Benchmark for K2B10O14(OH)4·H2O (P-1)

Volume: experiment: 10.44 Å³/atom (100 K, diffraction) | calculated: r2SCAN meta-GGA 10.46 Å³/atom